Simulation summary

With DFT (r2SCAN), we obtain for PbBiO(PO4) in P-1, No. 2 a modulus of rigidity (G) of 26.6 GPa, an elastic modulus of 66.6 GPa, a Poisson coefficient of 0.25, a D_calc of 7.17 g cm⁻³, a bulk modulus B of 41.8 GPa and a universal elastic anisotropy index of 2.6.
With DFT (r2SCAN), we obtain for CeCdTl in P63/mmc a modulus of rigidity (G) of 35.2 GPa, an elastic modulus of 86.4 GPa, a Poisson coefficient of 0.23, a D_calc of 9.26 g cm⁻³, a bulk modulus B of 50.2 GPa and a universal elastic anisotropy index of 0.57.
With DFT (r2SCAN), we obtain for Ca2Ir2Cu in Immm a modulus of rigidity (G) of 44.4 GPa, an elastic modulus of 116 GPa, a Poisson coefficient of 0.31, a D_calc of 8.74 g cm⁻³, a bulk modulus B of 95.5 GPa and a universal elastic anisotropy index of 1.0.
Calculations on KIrCl6 in F-43m with r²SCAN+rVV10 yield a modulus of rigidity (G) of 5.6 GPa, an elastic modulus of 15.1 GPa, a Poisson coefficient of 0.35, a D_calc of 3.40 g cm⁻³, a bulk modulus B of 17.1 GPa and a universal elastic anisotropy index of 2.1.
With DFT (r2SCAN), we obtain for Sc3Al2 in P42/mnm a modulus of rigidity (G) of 53.9 GPa, an elastic modulus of 131 GPa, a Poisson coefficient of 0.22, a D_calc of 2.96 g cm⁻³, a bulk modulus B of 76.7 GPa and a universal elastic anisotropy index of 0.21.
With DFT (r2SCAN), we obtain for La2Rh2Al3 in C2/m, No. 12 a modulus of rigidity (G) of 36.1 GPa, an elastic modulus of 95.6 GPa, a Poisson coefficient of 0.32, a D_calc of 6.41 g cm⁻³, a bulk modulus B of 89.5 GPa and a universal elastic anisotropy index of 1.2.
Calculations on Fe3Ir8 in C2/m with DFT (r2SCAN) yield a modulus of rigidity (G) of 163 GPa, an elastic modulus of 415 GPa, a Poisson coefficient of 0.27, a D_calc of 18.8 g cm⁻³, a bulk modulus B of 303 GPa and a universal elastic anisotropy index of 0.46.
Calculations on Zr2Ga2Al in C2/m, No. 12 with DFT (r2SCAN) yield a modulus of rigidity (G) of 75.2 GPa, an elastic modulus of 187 GPa, a Poisson coefficient of 0.24, a D_calc of 6.33 g cm⁻³, a bulk modulus B of 120 GPa and a universal elastic anisotropy index of 0.48.
With DFT (r2SCAN), we obtain for Mg2Si in P-62m, No. 189 a modulus of rigidity (G) of 37.7 GPa, an elastic modulus of 93.8 GPa, a Poisson coefficient of 0.25, a D_calc of 2.18 g cm⁻³, a bulk modulus B of 61.3 GPa and a universal elastic anisotropy index of 0.16. Experiment gives Mg2Si (Fm-3m) a shear modulus of 47.6 GPa (Voigt average from measured stiffnesses), a Poisson's ratio of 0.18 and a bulk modulus of 57 GPa. Experiment gives Mg2Si (antifluorite, Fm-3m) a Young's modulus of 120 GPa. Experiment gives Mg2Si (cubic, Fm-3m) a density of 1.99 g/cm³ (298 K).
With DFT (r2SCAN), we obtain for Mn3P in I-4, No. 82 a modulus of rigidity (G) of 62.7 GPa, an elastic modulus of 148 GPa, a Poisson coefficient of 0.18, a D_calc of 6.20 g cm⁻³, a bulk modulus B of 77.5 GPa and a universal elastic anisotropy index of 0.16. Measurements on it find a density of 6.753 g/cm³ (X-ray).
Calculations on rock-salt MgSe in Fm-3m, No. 225 with DFT (r2SCAN) yield a modulus of rigidity (G) of 46.5 GPa, an elastic modulus of 113 GPa, a Poisson coefficient of 0.22, a D_calc of 4.18 g cm⁻³, a bulk modulus B of 66.2 GPa and a universal elastic anisotropy index of 0.01. In experiments on it, the density is 4.2 g/cm³ (rock salt) and the bulk modulus is 62.8 GPa (powder, energy-dispersive X-ray diffraction under pressure).
With DFT (r2SCAN), we obtain for DyPdAs in Pnma a modulus of rigidity (G) of 55.9 GPa, an elastic modulus of 145 GPa, a Poisson coefficient of 0.29, a D_calc of 9.97 g cm⁻³, a bulk modulus B of 116 GPa and a universal elastic anisotropy index of 0.13.